Computed values

Q: What does DFT-PBEsol give for CoCu intermetallic (P2/m, no. 10)?
A: The unit-cell edge length a is 4.393 Å, the b lattice parameter is 2.444 Å, the c-axis lattice parameter is 8.201 Å, the mass per unit volume is 9.353 g/cm^3, the average nearest-neighbor distance is 2.427 Å and the lattice parameter β (conventional cell) is 98.90 deg.

Task: estimate the DFT (LDA) result for the lanthanum scandium oxide LaScO3 (P3m1, no. 156).
Answer: average volume per atom 13 Å³ per atom
In experiments on LaScO3 (Pnma), the volume is 13.31 Å³/atom (diffraction).

Q: What does DFT-PBEsol give for Si3CO8 (C2, no. 5) (under biaxial strain of -1.5% in the (001) plane)?
A: The harmonic average of the effective mass of holes over crystal directions is 2.186 m0, the E(ε) − E(0) is 1.701 meV atom⁻¹ and the avg. in-plane stress (+ = tension) is -1.586 GPa.

Q: What does PBE+U give for the magnesium gadolinium germanide MgGdGe2 (I41/amd, no. 141)?
A: The heat of formation is -0.5 eV atom⁻¹.

Task: estimate the EAM (force field) result for WRe7 intermetallic (Pmmm, no. 47) (+3% uniaxial deformation along [100]).
Answer: average volume per atom 15 Å³ per atom

Q: What does LDA+SOC give for SiC (Fm-3m) (on the lattice of GeC)?
A: The DOS near EF (about ±0.2 eV) is 0.345 states/eV per atom and the avg. Fermi velocity vF is 6.168 10⁵ m/s.

Task: estimate the DFT-PBE result for Fe2Pt2Co3 intermetallic (I4/mmm, no. 139) (biaxially strained by +3% in the (100) plane, cell otherwise fixed).
Answer: average nearest-neighbor distance 2.597 Å, shortest Fe–X distance (X in the first shell) 2.659 Å and maximum distance from Fe to its first-shell neighbors 2.739 Å

Task: estimate the DFT-PBE result for the sodium lithium iron oxide NaLiFe2O4 (P2/m, no. 10).
Answer: average distance from the Fe site to its 6 nearest neighbors 2.019 Å

Q: What does MACE-MPA-0+D3(BJ) (machine-learned potential) give for Y3Sc4N7 (R3m)?
A: The heat of formation is -2.0 eV atom⁻¹.

Task: estimate the DFT-PBEsol result for the hafnium molybdenum nitride HfMoN2 (P3m1, no. 156).
Answer: unit-cell edge length a 2.939 Å, c-axis lattice parameter 17.17 Å, mass per unit volume 11.73 g/cm^3 and average nearest-neighbor distance 2.209 Å

Q: What does vdW-DF-cx give for Sc2AlBi3 intermetallic (P-6m2, no. 187)?
A: The average volume per atom is 27 Å³ per atom.

Q: What does PET-MAD-S 1.6 (machine-learned potential) give for a sheet of WSnSe4?
A: The heat of formation is -0.3 eV atom⁻¹.

Task: estimate the DFT-PBEsol result for In6P2As3Sb (P3m1) (+2% biaxial strain in the (0001) plane).
Answer: DOS near EF (about ±0.4 eV) 0.470 states/eV per atom, E(ε) − E(0) 5.798 meV atom⁻¹ and avg. in-plane stress (+ = tension) 1.792 GPa

Q: What does CHGNet 0.3.0 (machine-learned potential) give for FeCoAgPb intermetallic (F-43m, no. 216) (pressurized to 12 GPa)?
A: The average volume per atom is 15 Å³ per atom.

Task: estimate the DFT-r2SCAN result for VNbAs2Cl2 (P2/m) (remark: doubtful: it includes the strain energy of another functional's geometry).
Answer: heat of formation -0.8 eV atom⁻¹

Task: estimate the rSCAN result for CuAu-ordered InGaSb2 (P-4m2, no. 115) (under biaxial strain of +1% in the (001) plane) (remark: without LO-TO splitting).
Answer: top zone-centre optical mode 203 cm⁻¹

Task: estimate the RPBE result for the lanthanum bismuth gallium oxide LaBiGa2O6 (P4/mmm, no. 123) (pressurized to 5 GPa).
Answer: computed E_gap 2.7 eV

Q: What does PW91 give for the hafnium zirconium silicide HfZr3Si4 (Pmm2, no. 25) (in the unit cell of HfTi3Si4)?
A: The DOS near EF (about ±0.2 eV) is 0.413 states/eV per atom.

Task: estimate the PBE0@PBE result for the lanthanum tantalum oxide LaTaO4 (P-4m2, no. 115).
Answer: computed minimum direct band gap 5.013 eV

Q: What does DFT-PBE give for the mercury zinc tin oxide HgZnSn2O6 (R3, no. 146) (under biaxial strain of +2.4% in the (0001) plane)?
A: The computed minimum direct band gap is 0.432 eV.

Q: What does HSE06@PBE give for a sheet of HfSn2S4Se2?
A: The computed minimum direct band gap is 1.944 eV.

Task: estimate the rVV10 result for Ruddlesden-Popper Sr2ZrO4 (I4/mmm, no. 139) (remark: doubtful).
Answer: conduction-band effective mass 0.53 m0

Task: estimate the DFT-r2SCAN result for Ge2Si3 (Imm2, no. 44) (+0.5% uniaxial deformation along [001]).
Answer: conduction-band effective mass 0.27 m0

Task: estimate the PBE+SOC result for Al8As5Sb3 (Cm, no. 8).
Answer: computed minimum direct band gap 0.529 eV